At the HSE06@PBE level, a 2D sheet of germanium selenide shows an electron affinity of 3.23 eV.
At the MACE-MPA-0 (machine-learned potential) level, InCuGa2O4 in P-6m2 shows a lowest Γ-point phonon frequency excluding acoustic modes (imaginary reported as negative) of 42.20 1/cm.
According to DFT-r2SCAN, magnesium hafnate in R3m has an elastic constant C33 of 201.3 GPa, an elastic constant C44 of 5.17 GPa and a Hill-averaged Poisson ratio of 0.415.
According to vdW-DF-cx, Janus SnSSe in P3m1 has a calculated E_gap of 0.72 eV. Experiment gives SnSSe (alloy, P-3m1) a band gap of 1.59 eV (nanostructure, diffuse reflectance).
At the DFT-PBE level, D022-TiGa3 in I4/mmm (-1% uniaxial strain along [110]) shows an avg. transverse strain εT of 0.138 %.
At the DFT-PBEsol level, Sn7Si in Cm shows a lattice constant a of 16.76 angstrom, a lattice constant b of 4.513 angstrom, a c lattice constant of 7.818 angstrom, a ρ_calc of 5.448 g/cm^3, a mean nearest-neighbor separation of 2.717 angstrom and a conventional unit cell angle β of 117.7 °.
According to HSE06@PBE, Mo4SeTe7 in P3m1 (+0.5% biaxial strain in the (0001) plane) has a calculated E_gap of 0.84 eV.
At the DFT (LDA) level, a 2D sheet of GeSb2Se4 (remark: doubtful) shows an ionization potential (IP) of 4.90 eV.
At the GW (G0W0 from PBE) level, Al2PAs in R3m (+3% uniaxial strain along [0001]) shows a calculated E_gap of 1.96 eV.
At the DFT-PBEsol level, InAlSb2 in P3m1 (-0.5% (0001) biaxial strain) shows a strain perpendicular to the (0001) plane of 0.259 %.
According to PBE+U, K5CoO4 in Pmn21 has a magnetic moment of 0.00 μB/atom.
At the DFT-PBEsol level, L10 NiPt in P4/mmm shows a N(E) within ~0.2 eV of EF of 1.531 states/eV per atom, a ⟨vF⟩ of 3.215 10⁵ m/s, a near-EF spin polarization of -40.94 %, a max. atomic spin moment ms of 0.645 μ_B, a polarization-averaged intraband plasma energy of 7.035 eV and a ħω_p,ab of 7.149 eV. Measurements on Ni0.5Pt0.5 (alloy, Fm-3m) find an ordered moment of 0.28 μB (for Ni, magnetic diffuse neutron scattering).